| crystal | space group | system | theory | remark | result | measured |
|---|---|---|---|---|---|---|
| C26H10N4 | P-1 | at 4 GPa | rVV10 | doubtful: the cell isn't fully relaxed | lowest Γ-point phonon frequency excluding acoustic modes (imaginary reported as negative) 55.44 1/cm | - |
| monoclinic molybdenum platinum selenide (MoPt2Se6) | C2/m, #12 | - | r2SCAN+rVV10 | - | net spin moment 0.24 μB per atom | - |
| rhombohedral potassium samarium selenide (KSmSe2) | R-3m, #166 | uniaxially strained by +2% along [11-20] | PET-OMat-S (machine-learned potential) | - | cell volume per atom 31.1 A^3/atom | - |
| rhombohedral intermetallic CoPd2Pt4 | R3m, #160 | - | EAM (force field) | - | bulk modulus B_0 258 GPa | - |
| K4WO5 | I4 | - | DFT (r2SCAN) | - | average electron effective mass 0.79 mₑ | - |
| cubic intermetallic NbCoCu4 | F-43m, #216 | +3% biaxial (001) strain at constant perpendicular cell length | DFT (r2SCAN) | - | average in-plane stress (tensile positive) 11.37 GPa | - |
| tetragonal intermetallic Ti5In4 | I4/mmm, #139 | - | PET-OMat-S (machine-learned potential) | - | ΔH_f -0.11 eV per atom | - |
| triclinic C18H10Cl2O2S2 | P-1, #2 | - | r2SCAN+D4 | - | theoretical band gap E_g 1.43 eV | optical gap 2.08 eV (295 K, optical spectroscopy) |
| tetragonal intermetallic Zr3NbFe2 | P4/mmm, #123 | - | DFT (r2SCAN) | - | electronic density of states near the Fermi level (within about 0.2 eV) 0.644 states/eV per atom; G_Hill 62.92 GPa; E_Hill 165.4 GPa; single-crystal elastic constant C11 272.6 GPa; single-crystal elastic constant C12 85.93 GPa; single-crystal elastic constant C13 104.7 GPa | - |
| wolframite-type indium niobate | - | uniaxially strained by +1.6% along [100], zero transverse strain | DFT (r2SCAN) | - | mean nearest-neighbour distance 1.962 Å; minimum first-shell coordination distance d_min of In 2.134 Å; largest In–ligand distance in the first coordination shell 2.266 Å | - |
| HfSn2Se6 | R-3 | +2% biaxial strain in the (0001) plane, other dimensions held | rev-vdW-DF2 | - | electronic density of states near the Fermi level (within about 0.2 eV) 0.271 states/eV per atom; E_strain 7.016 meV/atom; average in-plane stress (tensile positive) 2.071 GPa | - |
| C15 uranium dialuminide | - | - | hybrid DFT (HSE06) | doubtful | ΔH_f -0.36 eV per atom | formation enthalpy -23.6 kcal/mol (298 K) |
| LiAg3C4N4S4 | P1 | - | hybrid DFT (HSE06) | - | theoretical minimum direct band gap 4.169 eV | - |
| GdSbO4 | P2/c | - | DFT (PBEsol) | - | Debye temperature (elastic) 438.6 K | - |
| tetragonal intermetallic RhNiCu3Al5 | P4mm, #99 | +2% biaxial (100) strain at constant perpendicular cell length | hybrid DFT (HSE06) | - | theoretical band gap E_g 0.00 eV | - |
| CdZn2HgTe4 | I-4 | - | sX-LDA | - | theoretical band gap E_g 1.13 eV | - |
| orthorhombic hafnium titanium nickel silicide (HfTiNi2Si2) | Amm2, #38 | +3% (001) biaxial strain | DFT (LDA) | doubtful: the average over energy may be far from the value at the Fermi level itself, and can even change the other way | electronic density of states near the Fermi level (within about 0.2 eV) 0.657 states/eV per atom | - |
| rock-salt sodium fluoride | - | +1.6% biaxial (001) strain at constant perpendicular cell length | DFT (PBEsol) | - | lowest Γ-point phonon frequency excluding acoustic modes (imaginary reported as negative) 215.2 1/cm; average ε_∞ 1.876; directionally averaged long-wavelength refractive index 1.370; Δn (n_e − n_o) -0.003 | unstrained NaF (Fm-3m): electronic permittivity 1.74; unstrained NaF (villiaumite, Fm-3m): refractive index 1.327 (at 589 nm) |
| rhombohedral GeBiSe3 | R-3, #148 | - | GW (G0W0@HSE06) | - | theoretical minimum direct band gap 1.306 eV | - |
| tetragonal barium strontium thallium oxide (Ba2SrTlO) | P4/mmm, #123 | - | BLYP | - | electronic density of states near the Fermi level (within about 0.2 eV) 0.703 states/eV per atom | - |
| tetragonal Mn2P (dimanganese phosphide) | I4/mcm, #140 | - | DFT (PBEsol) | - | electronic density of states near the Fermi level (within about 0.2 eV) 1.199 states/eV per atom | - |
| tetragonal Cd5S2Se3 | I4/mmm, #139 | - | WC | - | cell volume per atom 21.4 A^3/atom | - |
| orthorhombic B4NP2As | Pmm2, #25 | under 1 GPa | rev-vdW-DF2 | - | cell volume per atom 14.1 A^3/atom | - |
| MoZrTi2O8 | P422 | at 1.5 GPa | hybrid DFT (HSE06) | - | net spin moment 0.17 μB per atom | - |
| orthorhombic LaSO | Cmce, #64 | -2.4% (010) biaxial strain | PET-OMAD-S (machine-learned potential) | - | cell volume per atom 18.7 A^3/atom | unstrained LaSO (Cmce): volume 19.43 Å³/atom (diffraction) |
| tetragonal intermetallic EuMg2Au2 | I4/mmm, #139 | - | DFT (r2SCAN) | - | electronic density of states near the Fermi level (within about 0.2 eV) 0.786 states/eV per atom; spin polarization near the Fermi level 46.76 %; largest single-site spin moment (m_max) 6.525 Bohr magnetons | - |
| rock-salt tin monotelluride | Fm-3m, #225 | uniaxially strained by -1.6% along [001] | HSE12 | - | theoretical minimum direct band gap 0.237 eV; E_strain 3.531 meV/atom; applied uniaxial stress (σ > 0 for tension) -2.806 GPa | unstrained SnTe (Fm-3m): band gap 0.18 eV |
| monoclinic MgAu2SiS2Se2 | C2, #5 | - | hybrid DFT (HSE06) | doubtful: it relaxed to a cell whose proportions differ from the given one's by over 8% | cell volume per atom 24.9 A^3/atom | - |
| beta-berlinite (aluminum orthophosphate) | - | - | SevenNet-0 (machine-learned potential) | - | cell volume per atom 14.6 A^3/atom | AlPO4 (P3221): volume 12.88 Å³/atom (298 K, diffraction) |
| rhombohedral Cd4SnS4Te | R3m, #160 | - | MACE-MPA-0 (machine-learned potential) | - | bulk modulus B_0 58 GPa | - |
| Ta7Ni | Im-3m | - | DFT (PBEsol) | without LO-TO splitting | top zone-centre optical mode 195 1/cm | - |
| Ba2GaO3Br | P4/nmm | at 6 GPa | DFT (PBEsol) | - | cell volume per atom 16.8 A^3/atom | - |